Calculated properties

We ran r2SCAN+SOC on neutral antisite zirconium on the hafnium sublattice (site 2 of 3) in trigonal Hf₃ZrC₂Sn₂ (P3m1) (32-atom host supercell) and found that its N(E) within ~0.4 eV of E_F is 0.347 states/eV per atom. When Ru3Co5 (Pmm2) is calculated with DFT-PBEsol, the magnetic moment is 0.78 μ_B/atom. We ran SevenNet-l3i5 (machine-learned potential) on neutral antisite silver on the sodium sublattice (site 2 of 2) in rhombohedral Na₂AgSbBr₆ (R3) (40-atom cell, μ_i = μ_i(pure element)) and found that its formation enthalpy is 2.54 eV. When a (100) surface slab of Sr₂IrO₃ (around 7 Å in thickness, indices relative to the ordered structure's axes, outermost Ir exchanged for Co) is calculated with optB88-vdW, the N(E) within ~0.2 eV of E_F is 0.603 states/eV per atom, the spin polarisation in the vicinity of the Fermi level is -46.43 % and the max. atomic spin moment m_s is 1.724 μ_B. When tetragonal Ti₂In₃ (P4/m) is calculated with DFT-HSE06 (remark: doubtful: it includes the strain energy of another functional's geometry), the heat of formation is -0.17 eV/atom. We ran DFT-HSE06 on Zn3V2O8 (R-3m) and found that its Voigt–Reuss–Hill shear modulus is 51.09 GPa, its Hill-averaged Young's modulus is 135.6 GPa, its C11 is 189.4 GPa, its C12 is 93.72 GPa, its C13 is 93.81 GPa and its C33 is 240.3 GPa. We ran DFT-PBEsol on neutral antisite indium on the niobium sublattice in tetragonal Ti₂NbIn (P4/mmm) (32-atom cell, μ_i = μ_i(pure element)) and found that its formation enthalpy is -0.17 eV. We ran optPBE-vdW on a (010)-oriented surface of monoclinic Ca₂Zn₃In (Cm) (6.8-Å-thick slab) (remark: doubtful: it includes the strain energy of another functional's geometry) and found that its surface energy γ is 0.89 J m⁻². We ran DFT-HSE06 on a (010)-oriented surface of monoclinic K₂BF₆ (Cm) (10.4-Å-thick slab) and found that its electron affinity χ is 7.11 eV. When orthorhombic Ca₂Rh₂In₇Sn (Pmm2) (intermediate pair) is calculated with PET-OMAD-S (machine-learned potential) (remark: doubtful: the cell, or its vacuum, may be too small for this result), the E_int of the pair (< 0 for attraction) is 0.015 eV. When a nanosheet of trigonal Sn₂NiF₆ (P3̄) (2 monolayers) is calculated with DFT-r2SCAN, the hole effective mass (harmonic mean over directions) is 3.662 m₀ and the max. atomic spin moment m_s is 1.748 μ_B. When tetragonal MnAu₄Ag (P4/mmm) is calculated with DFT-HSE06 (remark: not the ground state; doubtful: it includes the strain energy of another functional's geometry), the heat of formation is -0.17 eV/atom. We ran DFT (LDA) on an aluminum-on-zinc substitution (site 3 of 3) in tetragonal Ca₂Zn₄Ga₃Si (P4̄m2) (1 in every 12 substituted) (remark: doubtful: it includes the strain energy of another functional's geometry) and found that its ΔE_sub is -0.01 eV. When monoclinic ZrPtSSe₃ (Cm) is calculated with r2SCAN+rVV10, the calculated electronic band gap is 0.51 eV. We ran DFT-HSE06 on a mercury-on-aluminum substitution (next to 4 Cu) in monoclinic CoCu₃Al₅ (C2) (1 in every 20 substituted) (remark: doubtful: the cells may be in different spin or electronic states, so their differences needn't come from the stated change) and found that its N(E) within ~0.4 eV of E_F is 0.277 states/eV per atom, its spin polarisation in the vicinity of the Fermi level is -1.77 %, its cell spin magnetic moment is 7.831 μ_B and its max. atomic spin moment m_s is 2.043 μ_B. When monoclinic TaO₂ (P2₁/c) is calculated with DFT-HSE06, the volume per atom is 11.7 Å3/atom. In experiments on TaO2 (I41/a), the volume is 11.31 Å³/atom (diffraction). When a (112̄0)-oriented surface of rhombohedral HgAsP (R3m) (7.0-Å-thick slab) is calculated with v2-sregTM, the calculated electronic band gap is 0.22 eV. We ran LAK on a neutral germanium vacancy (site 6 of 7) in rhombohedral Ge₁₁Si (R3) (48-atom host supercell) and found that its calculated HOMO-LUMO energy gap ΔE_HL is 0.000 eV. We ran mTASK on a (001)-oriented surface of orthorhombic KGa (Pnma) (12.7-Å-thick slab) and found that its vacuum work function is 1.25 eV. We ran DFT-r2SCAN on a (100)-oriented surface of tetragonal Ca₄Zn₃In (I4/mmm) (13.0-Å-thick slab) and found that its surface energy γ is 0.75 J m⁻². When a (112̄0)-oriented surface of rhombohedral KBiTe₂ (R3̄m) (4.5-Å-thick slab) is calculated with DFT-HSE06, the surface energy γ is 0.17 J m⁻². When the (001) surface of Sc2GeTe4 (P-1) (19.2 Å film) is calculated with DFT (LDA) (remark: doubtful: it includes the strain energy of another functional's geometry), the surface energy γ is 0.94 J m⁻². When a (100)-oriented surface of triclinic CsVS₃ (P1̄) (10.3-Å-thick slab) is calculated with DFT-HSE06, the calculated electronic band gap is 0.23 eV. When a (100)-oriented surface of tetragonal La₂Sc₂Ge₂N (I4/mmm) (10.9-Å-thick slab) is calculated with DFT-r2SCAN, the N(E) within ~0.2 eV of E_F is 0.558 states/eV per atom. When Mn substituting for Ta in TaP (I41md) (10% Mn) is calculated with mBEEF (remark: doubtful: the moment doesn't fit the electron count, so bands are partly filled on this k-mesh), the calculated HOMO-LUMO energy gap ΔE_HL is 0.000 eV. We ran DFT-PBEsol on neutral antisite tin on the nickel sublattice (site 1 of 3) in tetragonal Sr₂Ni₄SnSb₃ (P4̄m2) (30-atom cell, μ_i = μ_i(pure element)) and found that its formation enthalpy is 1.29 eV. We ran DFT-r2SCAN on cubic Co₆BSnPb (F4̄3m) and found that its N(E) within ~0.4 eV of E_F is 0.767 states/eV per atom, its spin polarisation in the vicinity of the Fermi level is -58.29 %, its max. atomic spin moment m_s is 1.616 μ_B and its energy of mixing ΔE_mix (reference states: Co₆BSn₂ and Co₆BPb₂, both in space group Fm3̄m) is 13.33 meV per atom. When a sulfur-on-phosphorus substitution (8-fold site) in monoclinic WP₂ (1 in every 24 substituted) is calculated with optB88-vdW, the N(E) within ~0.4 eV of E_F is 0.336 states/eV per atom. We ran DFT (LDA) on W substituting for Pd (site 2 of 2) in TiAl3-type Pd3In (I4/mmm) (1 in 24) and found that its N(E) within ~0.4 eV of E_F is 0.548 states/eV per atom. We ran optB86b-vdW on a (010)-oriented surface of monoclinic Be₂ZnSe₃ (Cc) (5.6-Å-thick slab) and found that its calculated electronic band gap is 2.13 eV. We ran DFT-HSE06 on a fluorine-on-oxygen substitution in cubic Ba₂ScAuO₆ (Fm3̄m) (1 in every 24 substituted) and found that its calculated largest E_g near the Fermi energy is 1.772 eV, its calculated HOMO-LUMO energy gap ΔE_HL is 1.772 eV, its cell spin magnetic moment is 1 μ_B and its max. atomic spin moment m_s is 0.403 μ_B. When a neutral oxygen vacancy (next to 1 P) in trigonal PbBPO₅ (P3₁21) (24-atom host supercell) is calculated with mTASK, the calculated largest E_g near the Fermi energy is 5.366 eV and the calculated HOMO-LUMO energy gap ΔE_HL is 5.366 eV.